Calculated properties

PBE0 gives wurtzite indium monophosphide (space group P63mc, hexagonal) (+3% uniaxial deformation along [0001]) a calculated band gap of 1.70 eV. As measured, InP (P63mc) has a band gap of 1.42 eV (nanostructure, 300 K, photoluminescence).
PBE gives CuSiP2 (space group I-42d) (+2.4% biaxial strain in the (001) plane, other dimensions held) a mean distance to the nearest neighbour of 2.314 Å, a shortest distance from Si to its first shell of neighbours of 2.311 Å and a longest distance from Si to its first shell of neighbours of 2.311 Å.
PBE predicts that a nanosheet of vanadium(IV) sulfide (VS2) has an ionization energy of 5.94 eV.
PBE predicts that Hf3Ni3Sb4 (space group I-43d, cubic) has a lattice constant a of 9.082 Å. As measured, it has a = 9.016 Å (Guinier powder X-ray diffraction).